DFT results

According to PBEsol, Co3LaB4O12 (R32) (+3% biaxial strain in the (0001) plane) has a lattice strain perpendicular to the (0001) planes of -3.318 %.
According to MACE-MPA-0 (machine-learned potential), Zr3C (R-3c) has a lowest zone-center optical phonon frequency (negative if imaginary) of 83.53 1/cm.
At the LDA level, Pt2CoSi6 (Immm) (on the lattice of CoNi2Si6) shows a density of states within about 0.2 eV of the Fermi energy of 0.145 states/eV per atom.
According to MACE-MPA-0 (machine-learned potential), CoAgCu2 (Cmmm) has a lowest zone-center optical phonon frequency (negative if imaginary) of 66.64 1/cm.
At the PBE level, Ti3CoAl2C (Fd-3m) shows a magnetic moment of 0.00 μ_B/atom.
According to PBE, AlTi2In3O9 (P-3m1) has a formation energy of -2.01 eV/atom.
According to PBEsol, InGaYN3 (P3m1) has an effective mass of electrons of 0.15 m0.
At the B3LYP level, wurtzite gallium(III) arsenide shows a theoretical smallest valence-to-conduction band gap at the same k-point of 1.461 eV. When GaAs (cubic, F-43m) is measured, the band gap is 1.4 eV (298 K).
According to r2SCAN, GaSrGeH (P3m1) has an average volume per atom of 19.3 Å^3/atom.
According to PBEsol, Ni3FeB4 (Pm) has a minimum distance from B to its nearest neighbors of 1.781 angstrom and a first-shell B bond distance (max.) of 1.811 angstrom.
At the RPBE level, Mn2SSe (C222) (+3.38% shear strain between [001] and [100]) shows a magnetic moment of 0.00 μ_B/atom.
According to GW (G0W0 from PBE), vacancy-ordered double perovskite Cs2SnCl6 (Fm-3m) (+1.5% biaxial strain in the (001) plane) has a theoretical band gap Eg of 5.25 eV. When unstrained Cs2SnCl6 (cubic vacancy-ordered double perovskite, Fm-3m) is measured, the optical gap is 3.97 eV (powder, UV-visible reflectance/absorption).
At the LAK level, PtPdPI (P3m1) shows a density of states within about 0.2 eV of the Fermi energy of 0.785 states/eV per atom.
At the PBE level, BiPbAu4 (F-43m) (+0.8% biaxial strain in the (001) plane) shows a mass density of 14.89 g/cc, a mean nearest-neighbor separation of 3.020 angstrom, a minimum distance from Au to its nearest neighbors of 2.863 angstrom, a first-shell Au bond distance (max.) of 2.895 angstrom and a lattice strain perpendicular to the (001) planes of -1.314 %.
At the PBE level, Al5HgCu3Mn3 (P4mm) (remark: doubtful: it includes the strain energy of another functional's geometry) shows a formation energy of -0.14 eV/atom.
At the PBEsol level, Ag3Al4 (Amm2) shows a density of states within about 0.2 eV of the Fermi energy of 0.296 states/eV per atom.
According to PBE, SnSiO4 (P2_1) (+4.5% uniaxial strain along [010], other dimensions held) has an effective mass of electrons of 0.61 m0.
According to r2SCAN, NbRuO4 (Cmmm) has a magnetic moment of 0.18 μ_B/atom.
At the PBEsol level, ZnCuSi2O6 (R3) shows a density of states within about 0.2 eV of the Fermi energy of 0.341 states/eV per atom, a degree of spin polarisation around EF of -99.88 % and a maximum local spin moment of 0.619 Bohr magnetons.
According to PBEsol, FeZnO2 (P4/mmm) (remark: doubtful: it includes the strain energy of another functional's geometry) has a formation energy of -0.93 eV/atom.
According to r2SCAN0, MgSnTa2O8 (Amm2) has a theoretical band gap Eg of 4.71 eV.
According to MACE-MPA-0 (machine-learned potential), NiZrSi2 (Pmn2_1) (-0.8% biaxial strain in the (001) plane) has an energy difference ΔE with respect to the unstrained lattice of 1.501 meV per atom and a direction-averaged in-plane stress σip (positive for tension) of -2.112 GPa.
At the LDA level, Hg4Te3Se (P-43m) shows an average volume per atom of 31.9 Å^3/atom.
At the PBE level, Cd3Mg2STe4 (Cm) (-0.8% uniaxial strain along [010]) shows an average volume per atom of 32.9 Å^3/atom.